At the PBEsol level, orthorhombic Ag6SnSb in Pmm2, no. 25 (+3% equibiaxial strain in (001)) shows a volume of 19 Å³ per atom. At the PBE+D3(BJ) level, orthorhombic ordered Cd0.2Hg0.4Zn0.4S in Imm2, no. 44 (+0.75% equibiaxial strain in (010)) shows an average electron effective mass of 0.08 m0. At the PBE level, tetragonal WAl3 in I4/mmm, no. 139 shows an average DOS within approximately ±0.2 eV of the Fermi level of 0.663 states/eV per atom. According to PBE, hexagonal ScY2AlO6 in P-6m2, no. 187 (with the lattice vectors of ScIn2AlO6) has a computed direct band gap of 2.989 eV. At the r²SCAN level, tetragonal Sc2TiAlO6 in P4/mmm, no. 123 (remark: doubtful: it includes the strain energy of another functional's geometry) shows a heat of formation of -3.1 eV/atom. At the PBE level, Sn3Ge3As8 in R3 (-3% uniaxial strain along [0001]) (remark: without LO-TO splitting) shows a top zone-centre optical mode of 243 cm-1. According to MACE-MPA-0 (machine-learned potential), LiFeN in P63mc (+1.5% uniaxial strain along [0001]) (remark: doubtful: it relaxed to a cell whose proportions differ from the given one's by over 8%) has a strain energy per atom of 0.703 meV atom⁻¹ and an applied uniaxial stress (σ > 0 for tension) of 1.407 GPa. According to WC, orthorhombic ordered ZnGa0.5Al1.5 in Pmmm, no. 47 (under 3 GPa pressure) has a computed electronic band gap of 0.0 eV. At the PBE level, tetragonal ordered CaZr0.5Hf0.5O3 in P4/mmm, no. 123 shows a lowest optical-branch frequency at the BZ center (negative for an imaginary mode) of -222.5 cm-1, a ⟨ε∞⟩ of 4.532, a n_avg (long-wavelength limit, mean over directions) of 2.129 and an extraordinary minus ordinary refractive index of 0.001. At the MACE-MPA-0 (machine-learned potential) level, ScPb2SbO6 in Fm-3m shows a heat of formation of -2.0 eV/atom. According to WC, rhombohedral ordered PbS0.5Se0.5 in R-3m, no. 166 (R-3m before relaxation) has a computed direct band gap of 0.300 eV. As measured, PbS0.5Se0.5 (alloy, Fm-3m) has a band gap of 0.33 eV (300 K). At the PBE+D3(BJ) level, LaGaAs in I-4m2 (-3% biaxial strain in the (100) plane) shows an average DOS within approximately ±0.2 eV of the Fermi level of 0.318 states/eV per atom, a strain energy per atom of 12.16 meV atom⁻¹ and a direction-averaged in-plane stress σip (positive for tension) of -2.825 GPa.